Simulation summary

DFT (r2SCAN) run on thortveitite-type Y2Si2O7, -0.75% biaxial strain in the (100) plane finished: cell parameter a = 6.917 Å, cell length b = 8.924 Å, cell parameter along the c axis = 4.697 Å, volumetric mass density = 4.042 g/cc, average nearest-neighbour interatomic distance = 1.737 Å, smallest first-neighbour distance of oxygen = 1.618 Å; vs experiment: Y2Si2O7 (C2/m): a = 6.9, b = 8.98, c = 4.72 Å (on the paper's own axes); unstrained Y2Si2O7 (keiviite, monoclinic, thortveitite group, C2/m): density = 4.05 g/cm³
DFT (PBEsol) run on LaIrGa3 in I4mm finished: elastic tensor component C33 = 156.8 GPa, elastic tensor component C44 = 33.06 GPa, Voigt-Reuss-Hill Poisson ratio ν_VRH = 0.357, longitudinal wave speed cL in a polycrystal = 3.912 km/s, polycrystalline shear wave velocity = 1.843 km/s, elastic Debye temperature θD = 229.8 K
PET-OMAD-S (machine-learned potential) run on VWNbRu in F-43m finished: G_VRH = 99.26 GPa, VRH Young's modulus = 261.4 GPa, elastic tensor component C11 = 380.5 GPa, elastic tensor component C12 = 166.1 GPa, elastic tensor component C44 = 94.31 GPa, Voigt-Reuss-Hill Poisson ratio ν_VRH = 0.317
HISS+SOC run on HgCd2ZnTe4 in I-4 finished: calculated band gap = 1.22 eV
r²SCAN+rVV10 run on Ga2InZr6N3 in C2/m finished: formation energy = -1.26 eV per atom
PET-OMat-S (machine-learned potential) run on W2HfTa3 in P4/mmm (remark: without LO-TO splitting) finished: maximum zone-center phonon frequency (no LO-TO splitting) = 170 cm-1
DFT (r2SCAN) run on Pt4AgTiCu4 in Pmmm, -4.5% biaxial strain in the (100) plane finished: lowest zone-center optical phonon frequency (negative if imaginary) = 47.26 cm-1
vdW-DF-cx run on Y2MgO4 in Imma (remark: doubtful: it includes the strain energy of another functional's geometry) finished: formation energy = -3.39 eV per atom
hybrid DFT (HSE06) run on Al3Pt5 in Cmmm finished: calculated band gap = 0.00 eV
hybrid DFT (HSE06) run on La2W4SiGe3C2 in I4mm, +1.6% uniaxial strain along [110] finished: V/N = 16.8 Å3/atom
EAM (force field) run on Cu5Ag in P4/mmm, +1.5% uniaxial strain along [110], other dimensions held (remark: without LO-TO splitting) finished: maximum zone-center phonon frequency (no LO-TO splitting) = 246 cm-1
DFT (r2SCAN) run on Fe2Co in P-3m1, -1.5% biaxial strain in the (0001) plane finished: lowest zone-center optical phonon frequency (negative if imaginary) = 222.2 cm-1